Ra2TiO4 (P21/c) | DFT-HSE06 | calculated band gap 5.3 eV
Fe4Al9 (I4/mmm) | DFT-r2SCAN | calculated band gap 0.0 eV
MgS (P42/mmc) | DD-RSH-CAM | calculated band gap 2.9 eV
orthorhombic lithium copper vanadate | r2SCAN+U | calculated band gap 1.1 eV; vs expt.: optical gap 2.15 eV (single crystal, along b, ellipsometry on cooling)
ordered Ge0.625Si0.375O2 (Cmmm) | G0W0 with spin-orbit coupling | calculated band gap 5.8 eV
Cu4Pd5Te8 (R3m), no spin | r2SCAN+rVV10 | calculated band gap 0.0 eV
Ru3P4 (Pmn21) | r2SCAN+rVV10 | calculated band gap 0.0 eV
BaCo2NbN3 (P4/nmm) | DFT-r2SCAN | calculated band gap 0.0 eV
K2SrSi4 (P213) | DFT-HSE06 | calculated band gap 2.2 eV
PtP2S6 (C2/m) | rev-vdW-DF2 | calculated band gap 0.8 eV
Zn2ZrTiTe6 (Pmn21) | r2SCAN+rVV10 | calculated band gap 0.0 eV
ZrNbMoN5 (P-1), no spin | DFT-r2SCAN | calculated band gap 1.5 eV
ZnO (P63/mmc) | DFT-HSE06 | calculated band gap 1.7 eV; vs expt.: ZnO (wurtzite, P63mc): band gap 3.37 eV
Ba6Hf4ReTcO18 (P2/m) | DFT-HSE06 | calculated band gap 1.8 eV
RbNaZn2Se3 (P212121), no spin | DFT-r2SCAN | calculated band gap 2.5 eV
Li4BaTe3 (R-3m) | DFT-HSE06 | calculated band gap 2.7 eV